First-principles data

Compound & Space group & Case & Method & Remark & Result & measured \\
\hline
As5P & - & sheet & r²SCAN & doubtful: it relaxed to a cell whose proportions differ from the given one's by over 8%; without LO-TO splitting & maximum zone-center phonon frequency (no LO-TO splitting) 373 cm^-1 & - \\
TiZr$_{2}$Ru$_{4}$Ge$_{2}$Si$_{2}$ & Immm & - & r2SCAN+D3(BJ) & - & near-Fermi-level density of states (DOS, window half-width ≈ 0.4 eV) 0.600 states/eV per atom & - \\
Ir$_{3}$Rh$_{5}$ & P4/mmm & - & GGA-PBEsol & - & cell volume per atom 13.7 Å^3/atom & - \\
α-Mg2V2O7 & P21/c & -2% uniaxial strain along [010] & N12 & - & cell volume per atom 11.4 Å^3/atom & unstrained Mg2V2O7 (P21/c): volume = 11.74 Å³/atom (diffraction) \\
HfV$_{3}$O$_{6}$ & R$\bar{3}$ & -2.4% biaxial strain in the (0001) plane & PET-MAD-S 1.6 (machine-learned potential) & - & cell volume per atom 11.7 Å^3/atom & - \\
RuTi4Al5 & P4/mmm & - & HSE & - & K$_{0}$ 130 GPa & - \\
MnFe$_{3}$Si$_{4}$ & R3 & +1.6% biaxial strain in the (0001) plane, other dimensions held & r²SCAN & - & magnetization M 0.65 μB per atom & - \\
MgCd$_{3}$Se$_{4}$ & C2/m & - & HSE & - & length of lattice vector a 13.22 Å; lattice parameter b 3.985 Å; c-axis lattice parameter 6.902 Å; volumetric mass density 6.283 g/cm³; average nearest-neighbor distance 2.790 Å; β (conventional cell) 100.0 ° & - \\
RaSb$_{2}$O$_{6}$ & P$\bar{3}$1m & - & LAK & - & electron effective mass m* 0.37 mₑ & - \\
SbInF$_{6}$ & R$\bar{3}$ & -2.25% biaxial strain in the (0001) plane, other dimensions held & GGA-PBEsol & - & E$_{strained}$ − E$_{unstrained}$ 2.501 meV per atom; mean in-plane stress (negative in compression) -0.372 GPa & - \\
Fe$_{6}$CoSi & P4/mmm & +1.5% biaxial strain in the (110) plane, other dimensions held & GGA-PBEsol & - & near-Fermi-level density of states (DOS, window half-width ≈ 0.2 eV) 0.756 states/eV per atom; spin polarization around the Fermi energy -20.00 %; highest spin moment of any atom 2.398 μB; mean in-plane stress (negative in compression) 6.139 GPa & - \\
HfIrAg & Cmcm & - & SevenNet-0 (machine-learned potential) & doubtful: it relaxed to a cell whose proportions differ from the given one's by over 8% & K$_{0}$ 153 GPa & - \\
alpha-SrSiO3 & C2/c & -0.5% biaxial strain in the (010) plane & HSE & - & calculated band-gap energy 6.44 eV & - \\
L10 NiPt & P4/mmm & +1.2% biaxial strain in the (100) plane & HSE & - & calculated band-gap energy 0.00 eV & unstrained Pt0.5Ni0.5 (alloy, disordered fcc, Fm-3m): band gap = 0 eV (a metal, no gap) \\
NaBiW2Se8 & C2/m & - & PET-MAD-S 1.6 (machine-learned potential) & without LO-TO splitting & maximum zone-center phonon frequency (no LO-TO splitting) 297 cm^-1 & - \\
Cd$_{3}$Hg$_{2}$ZnTe$_{6}$ & P3m1 & +1.6% biaxial strain in the (0001) plane & DFT-LDA & - & calculated band-gap energy 0.00 eV & - \\